GGA-PBE predicts that orthorhombic RbCaCl$_{3}$ (rubidium calcium chloride) in Pnma, No. 62 has a cell volume per atom of 31.0 Å^3/atom.
r²SCAN gives tetragonal intermetallic Li$_{2}$HgSn in P4/nmm, No. 129 a cell volume per atom of 19.6 Å^3/atom.
r²SCAN predicts that hexagonal Mn$_{3}$Cu$_{3}$SiP$_{2}$ in P-62m, No. 189 has a cell volume per atom of 13.2 Å^3/atom.
r2SCAN+U predicts that monoclinic CsCrCl$_{3}$ (cesium chromium trichloride) in C2/c, No. 15 has a cell volume per atom of 28.8 Å^3/atom. In the lab, CsCrCl3 (P63mc) shows a volume of 28.38 Å³/atom (diffraction).
r²SCAN predicts that rhombohedral Ba$_{5}$Fe$_{11}$O$_{20}$(BO$_{3}$) in R3, No. 146 has a cell volume per atom of 14.6 Å^3/atom.
r²SCAN gives monoclinic K$_{2}$Cu$_{2}$TeO$_{6}$ in C2/m, No. 12 a cell volume per atom of 14.3 Å^3/atom.
r2SCAN+rVV10 predicts that orthorhombic lithium scandium selenide LiScSe$_{2}$ in Cmme, No. 67 has a cell volume per atom of 20.2 Å^3/atom.
r²SCAN gives Li2ZrBr4Cl2 in C2/c a cell volume per atom of 27.0 Å^3/atom.